Simulation summary

NaLi2I3Br6 in C2/m, no. 12 by PET-OMat-S (machine-learned potential) => cell volume per atom 34.7 Å³ per atom
BaMgHg2Al2 in P-3m1, no. 164 by AM05 => cell volume per atom 24.4 Å³ per atom
Ti2Au3 in C2/m, no. 12 by DFT-PBEsol => cell volume per atom 16.4 Å³ per atom
ZrWAg in P4/nmm, no. 129 by MS2 (remark: doubtful: it relaxed to a cell whose proportions differ from the given one's by over 8%) => cell volume per atom 18.3 Å³ per atom
MgGeSe2 in P-3m1 by DFT-PBEsol => cell volume per atom 21.5 Å³ per atom
Ag3PS4 in Pmn21, no. 31, under biaxial strain of +1% in the (100) plane by DFT-PBEsol => cell volume per atom 20.8 Å³ per atom; vs experiment: unstrained Ag3PS4 (Pmn21): volume = 21.32 Å³/atom (diffraction)
In2SbGaAlAs5 in Cm by hybrid DFT (HSE06) => cell volume per atom 26.8 Å³ per atom
ScIn2N3 in P-3m1, no. 164, under biaxial strain of -0.5% in the (0001) plane by DFT (r2SCAN) => cell volume per atom 12.2 Å³ per atom
HfTaAl2 in P4/mmm, no. 123 by OFR2 => cell volume per atom 17.3 Å³ per atom
RbBrF6 in R-3m, no. 166, under biaxial strain of +3% in the (10-10) plane by WC => cell volume per atom 17.5 Å³ per atom
ZrGe5Ta2C2 in I4/mmm, no. 139 by PET-MAD-S 1.6 (machine-learned potential) => cell volume per atom 15.8 Å³ per atom
SiS2 in Pnnm, no. 58 by DFT-PBEsol => cell volume per atom 16.6 Å³ per atom; vs experiment: SiS2 (I-42d): volume = 21.34 Å³/atom (diffraction)
In2Al2PAs3 in R3m, no. 160 by BEEF-vdW => cell volume per atom 26.0 Å³ per atom
Ta2VB4 in Immm by DFT-PBEsol => cell volume per atom 9.7 Å³ per atom
2H-WSe2, under biaxial strain of +4.5% in the (0001) plane by r²SCAN+rVV10 => cell volume per atom 22.1 Å³ per atom; vs experiment: unstrained WSe2 (P63/mmc): volume = 20.15 Å³/atom (diffraction)
Mg7Se2Te5 in R3m by hybrid DFT (HSE06) => cell volume per atom 31.5 Å³ per atom
Ag2NiSn in P4/mmm, no. 123 by DFT-PBEsol => cell volume per atom 16.1 Å³ per atom
ZrSn5N8 in R-3m by PET-MAD-S 1.6+D3(BJ) (machine-learned potential) => cell volume per atom 13.1 Å³ per atom
InGa2BSb3P in Cm, no. 8, under biaxial strain of -1% in the (010) plane by DFT-PBEsol => cell volume per atom 24.6 Å³ per atom
Cu2Ga2Se3S in C2 by hybrid DFT (HSE06) => cell volume per atom 21.3 Å³ per atom
AgPd2Sn in P4/mmm by DFT (LDA) => cell volume per atom 15.9 Å³ per atom
SrZnAl2O5 in C2, no. 5 by r²SCAN+D4 => cell volume per atom 12.0 Å³ per atom
2H-SiC in P63mc, +1.6% biaxial strain in the (11-20) plane by DFT-PBEsol => cell volume per atom 10.6 Å³ per atom; vs experiment: unstrained SiC (P63mc): volume = 10.34 Å³/atom (diffraction)
SrYAl2Ga2 in Imm2, no. 44 by vdW-DF2 => cell volume per atom 22.9 Å³ per atom